According to SCAN, W4AlGeC2 in P-6m2 has a theoretical band gap of 0.00 eV. According to PET-MAD-S 1.6 (machine-learned potential), the lead zinc tin sulfide Pb₂ZnSn₃S₆ in No. 12 (remark: without LO-TO splitting) has a top optical phonon of 359 cm⁻¹. At the r2SCAN meta-GGA level, the Au-In-Sn compound AuInSn in No. 99 (at 4 GPa) shows a volume of 21.9 Å³ per atom. At the r2SCAN meta-GGA level, Cl4 Cs2 O2 U1 in No. 12 shows a volume of 29.7 Å³ per atom. Experimentally, it has a volume of 29.24 Å³/atom (diffraction). According to HSE06 hybrid DFT, Mn2Pd4InP in R-3m has a density of states within about 0.2 eV of the Fermi level of 0.296 states/eV per atom, a spin polarisation near the Fermi level of -13.43 % and a largest spin moment on one atom of 4.426 μB. At the PBEsol+D3 level, O2 S1 in No. 41 (at 0.5 GPa) shows a volume of 14.1 Å³ per atom. In the lab, O2 S1 (Aea2) at ambient pressure shows a volume of 18.45 Å³/atom (143 K, diffraction). According to HSE06 hybrid DFT, the La-Bi compound LaBi in No. 123 (at the lattice parameters of LaSb) has a density of states within about 0.2 eV of the Fermi level of 0.441 states/eV per atom. At the r2SCAN meta-GGA level, the Ta-Pt-Ni compound TaPt₂Ni in No. 139 shows a bulk modulus of 276 GPa. According to MS-B86bl, ordered InP₀.₃₇₅Sb₀.₆₂₅ in No. 8 (Cm ordered phase, 42% dissimilar pairs) (remark: doubtful: it includes the strain energy of another functional's geometry) has an energy relative to the Cm order with 54% unlike pairs of 4.024 meV/atom. At the PBEsol+DMFT level, FeIr3Ga2 in P4/mmm (+2% biaxial strain in the (110) plane) shows a largest lasting moment of a d shell in the paramagnet of 2.883 μB and a largest instantaneous moment of a d shell of 3.030 μB. According to HSE06 hybrid DFT, TaCl4 in C2/m has a theoretical smallest direct gap of 2.161 eV. At the revTPSS level, As1 Ge1 Se1 in No. 52 (remark: doubtful: it includes the strain energy of another functional's geometry) shows an energy of formation of -0.19 eV per atom. At the DFT (PBEsol) level, As2 O8 Sr1 Ti1 in No. 15 (remark: doubtful) shows a hole mass (harmonic mean over directions) of 5.653 m_e. At the rev-vdW-DF2 level, Mo3 Nb1 Se3 Te5 in No. 156 shows an energy of formation of -0.42 eV per atom. According to MACE-MPA-0 (machine-learned potential), C4 Hf1 Mo1 Si2 in No. 156 (remark: doubtful: it relaxed to a cell whose proportions differ from the given one's by over 8%; without LO-TO splitting) has a top optical phonon of 729 cm⁻¹. According to DFT (PBEsol), the Fe-Pt-Ni compound Fe₂Pt₂Ni₃ in No. 65 (+1% [100] uniaxial strain, lateral dimensions fixed) has a net moment of 1.15 μB per atom. At the r2SCAN meta-GGA level, NpCu4Al8 in I4/mmm (+4.5% biaxial strain in the (001) plane, other dimensions held) shows a density of states within about 0.4 eV of the Fermi level of 0.449 states/eV per atom, a spin polarisation near the Fermi level of 38.10 %, an energy relative to the unstrained cell of 48.78 meV/atom and a mean in-plane stress, positive in tension of 10.25 GPa. At the r2SCAN meta-GGA level, the Mn-Fe-Ni compound MnFe₄Ni₁₅ in No. 123 shows a net moment of 1.33 μB per atom. According to r2SCAN meta-GGA, Au5NiP in P4/mmm has a density of states within about 0.2 eV of the Fermi level of 0.576 states/eV per atom, a shear modulus (Hill average) of 22.97 GPa, a Young's modulus (Hill average) of 65.17 GPa, an elastic constant C11 of 167.4 GPa, an elastic constant C12 of 120.1 GPa and an elastic constant C13 of 119.3 GPa. At the DFT (PBEsol) level, Mg2 Pb1 Se2 Te1 in No. 36 (at the lattice parameters of Mg₂CdSe₂Te) shows a hole mass (harmonic mean over directions) of 0.771 m_e. At the SOGGA level, the magnesium zinc oxide Mg₂Zn₅O₇ in No. 44 (Imm2 ordered phase, 43% dissimilar pairs) (remark: doubtful: it includes the strain energy of another functional's geometry) shows an energy relative to the Imm2 order with 29% unlike pairs of -2.561 meV/atom. At the r2SCAN+rVV10 level, Ta2Ag9Ni in I4/mmm (I4/mmm order with 67% unlike pairs) (remark: doubtful: it includes the strain energy of another functional's geometry) shows an energy relative to the P4/mmm order of 22.52 meV/atom. According to HSE06 hybrid DFT, the platinum manganese lead oxide PtMnPb₂O₆ in No. 148 has a net moment of 0.30 μB per atom. According to r2SCAN meta-GGA, the barium uranium zinc oxide Ba₂UZnO₆ in No. 225 (ε_biax = +4.5% in the (001) plane) has an energy relative to the unstrained cell of 23.82 meV/atom and a mean in-plane stress, positive in tension of 5.163 GPa. At the r2SCAN meta-GGA level, Al2 C1 Ir1 Ni4 Ru1 in No. 123 shows a lattice constant a of 3.733 Å, a lattice constant c of 15.03 Å, a density of 9.423 g/cm³, a mean distance to the nearest neighbour of 2.182 Å, a shortest distance from Ir to its first shell of neighbours of 1.996 Å and a longest distance from Ir to its first shell of neighbours of 1.996 Å. At the MS-PBEl level, the copper indium manganese selenide Cu₂InMnSe₄ in No. 121 shows a density of states within about 0.2 eV of the Fermi level of 0.322 states/eV per atom, a spin polarisation near the Fermi level of 98.20 % and a largest spin moment on one atom of 4.075 μB. At the r2SCAN+SOC level, the Y-Ga compound Y₂Ga₃ in No. 63 shows a volume of 22.1 Å³ per atom. According to SevenNet-0 (machine-learned potential), CdZn3S2Te2 in R3m has an energy of formation of -0.55 eV per atom. At the r2SCAN meta-GGA level, L12 VRh₃ shows a bulk modulus of 279 GPa. At the SevenNet-0 (machine-learned potential) level, ordered SnS₀.₇₅Te₀.₂₅ in No. 38 shows a volume of 28.0 Å³ per atom. At the DFT (PBEsol) level, Au3 S1 Se3 V1 in No. 160 shows an elastic constant C13 of 29.30 GPa, an elastic constant C33 of 59.69 GPa, an elastic constant C44 of 19.35 GPa, a Poisson's ratio (Hill average) of 0.308, a longitudinal speed of sound in a polycrystal of 2.842 km/s and a transverse speed of sound in a polycrystal of 1.497 km/s. According to DFT-LDA, K3Ag3SbAs in R3m has an onset of strong absorption (10 per μm) of 1.636 eV, a reflectance at 589 nm of 44.73 %, a refractive index at 589 nm of 4.395, an extinction coefficient at 589 nm of 1.644, a refractive index at 193 nm of 1.107 and an extinction coefficient at 193 nm of 1.293.